ordered Ge₀.₅Si₀.₅O₂ [P2₁] / PBE+D3 / hole mass (harmonic mean over directions): 2.439 m_e
PbFeZr₂O₆ [P4/mmm], on the lattice of PbCaZr2O6 / PBEsol / density of states within about 0.2 eV of the Fermi level: 0.390 states/eV per atom / spin polarisation near the Fermi level: -100 % / largest spin moment on one atom: 3.637 μB
SnZnO2 [P3m1] / PBEsol (remark: without LO-TO splitting) / highest zone-center phonon frequency: 478 cm-1
RuIr4Co3 [P2], +2.25% shear strain between [001] and [010] / PBEsol / mean distance to the nearest neighbour: 2.586 Å / shortest distance from Ir to its first shell of neighbours: 2.576 Å / longest distance from Ir to its first shell of neighbours: 2.684 Å
cubic CsPbF3 [Pm-3m] / mBJ / calculated smallest direct gap: 3.965 eV
YScAl2N4 [Pmm2] / PBEsol / lowest optical phonon at the zone centre (negative if imaginary): -169.8 cm⁻¹
tetragonal lead(II) oxide / SevenNet-0 (machine-learned potential) (remark: doubtful: it includes the strain energy of another functional's geometry) / formation energy: -1.15 eV/atom; vs experiment: formation enthalpy -219.4 kJ/mol (298 K, Kubaschewski thermochemical tables)
MoGeSi [P4/mmm], -0.75% biaxial strain in the (001) plane / PBE / volume: 14.3 Å³/atom
V₃MoO₆ [R3], on the lattice of Nb3MoO6 / SCAN (remark: doubtful) / net magnetic moment: 0.30 μB/atom
Fe₂CoPd₂Ni₃ [C2/m], +1.6% biaxial strain in the (010) plane, other dimensions held / PBEsol / calculated band gap: 0.00 eV
Li₅HfP₃ [C2/c] / PBE / mean distance from the Hf site to its 4 nearest neighbours: 2.504 Å
NaBiF₂Br₂ [P4mm] / PBE+D3 / volume: 19.8 Å³/atom